PET-OMat-S (machine-learned potential) run on Ti3Zr2N5 (R-3m), P = 4.5 GPa finished: cell volume per atom = 10.5 Å³ per atom
DFT (PBE) run on Zr2BiNaO6 (Fm-3m) finished: cell volume per atom = 14.2 Å³ per atom
PBE+U run on Ni2LuBaO5 (P4/mmm) finished: cell volume per atom = 12.5 Å³ per atom
DFT-LDA run on α-Sn (Fd-3m), ε_biax = +0.5% in the (111) plane finished: cell volume per atom = 34.2 Å³ per atom [measured: unstrained Sn (Fd-3m): volume = 34.19 Å³/atom (diffraction)]
PET-OMat-S (machine-learned potential) run on Al3Ga2PAs4 (I-4m2) finished: cell volume per atom = 23.1 Å³ per atom
MACE-MPA-0 (machine-learned potential) run on Ga3AsSb2 (I-4m2), ε_biax = +1.5% in the (001) plane finished: cell volume per atom = 28.1 Å³ per atom
SevenNet-0 (machine-learned potential) run on Mn2Ti Laves phase, ε_biax = +1% in the (0001) plane finished: cell volume per atom = 12.8 Å³ per atom [measured: unstrained Mn2Ti (P63/mmc): volume = 13.27 Å³/atom (diffraction)]
Stillinger-Weber (force field) run on Zn2HgCdTe4 (I-4), +0.75% axial strain in the [110] direction finished: cell volume per atom = 31.1 Å³ per atom
PET-OMAD-S+D3(BJ) (machine-learned potential) run on BiSbSe2Te (C2/m), -1% uniaxial strain along [001] finished: cell volume per atom = 27.2 Å³ per atom
DFT (PBE) run on SbSe (Fm-3m) finished: cell volume per atom = 26.8 Å³ per atom
DFT (PBEsol) run on In4Au (I4/mmm) finished: cell volume per atom = 23.4 Å³ per atom
PBE+D3(BJ) run on Ga2B4N5As (P3m1) finished: cell volume per atom = 10.8 Å³ per atom
DFT-LDA run on WSiO4 (P-421m) finished: cell volume per atom = 9.1 Å³ per atom
DFT (PBE) run on TaNbO5 (Pm) finished: cell volume per atom = 14.0 Å³ per atom
DFT (PBEsol) run on TaBiSr2O6 (Pmm2), P = 4 GPa finished: cell volume per atom = 15.7 Å³ per atom
PET-MAD-S 1.6+D3(BJ) (machine-learned potential) run on GaScYN3 (Cm), ε_biax = +3% in the (001) plane finished: cell volume per atom = 12.3 Å³ per atom
DFT (PBEsol) run on InSc5N6 (P4/mmm) finished: cell volume per atom = 11.4 Å³ per atom
DFT (PBEsol) run on Al4Sb3As (P-43m) finished: cell volume per atom = 27.5 Å³ per atom
PET-OMat-S (machine-learned potential) run on Cd2MgO3 (P3m1) finished: cell volume per atom = 15.5 Å³ per atom
MACE-MPA-0 (machine-learned potential) run on InI (Cmcm) finished: cell volume per atom = 40.1 Å³ per atom [measured: volume = 37.20 Å³/atom (diffraction)]
DFT (PBE) run on Si2GeSn (Pmma), +1.6% axial strain in the [100] direction finished: cell volume per atom = 25.0 Å³ per atom
DFT (PBEsol) run on PbMgCa2Ge2 (P-4m2), 67% unlike-species pairs, P-4m2 ordering finished: cell volume per atom = 27.6 Å³ per atom
CHGNet 0.3.0 (machine-learned potential) run on CuAl (R-3m), ε_biax = +1% in the (10-10) plane finished: cell volume per atom = 14.1 Å³ per atom [measured: unstrained CuAl (C2/m): volume = 14.03 Å³/atom (diffraction)]
PBE+D3(BJ) run on Ga3InSe4 (P3m1) finished: cell volume per atom = 25.7 Å³ per atom
MACE-MPA-0+D3(BJ) (machine-learned potential) run on cubic CsO4Cl, +1% axial strain in the [110] direction finished: cell volume per atom = 21.1 Å³ per atom [measured: unstrained CsO4Cl (F-43m): volume = 21.01 Å³/atom (diffraction)]
PET-OMat-S (machine-learned potential) run on Pb2FeTaO6 (Pmm2), -2% biaxial strain in the (010) plane (remark: not the ground state) finished: cell volume per atom = 13.1 Å³ per atom
rSCAN run on La2Bi (I4/mmm) finished: cell volume per atom = 34.4 Å³ per atom
PET-OMAD-S (machine-learned potential) run on ZnMg (Pm-3m) finished: cell volume per atom = 17.2 Å³ per atom
vdW-DF-cx run on body-centered cubic Ta finished: cell volume per atom = 17.8 Å³ per atom [measured: volume = 18.06 Å³/atom (diffraction)]
DFT (PBE) run on AlMn2B2 MAB phase, AFM, alternating (100) planes finished: cell volume per atom = 9.0 Å³ per atom [measured: AlMn2B2 (Cmmm): volume = 9.35 Å³/atom (diffraction)]
MACE-MPA-0 (machine-learned potential) run on Ru2SrBaO6 (Imm2), P = 20 GPa finished: cell volume per atom = 11.8 Å³ per atom
PET-OMat-S (machine-learned potential) run on TlInNSb (P3m1) finished: cell volume per atom = 24.3 Å³ per atom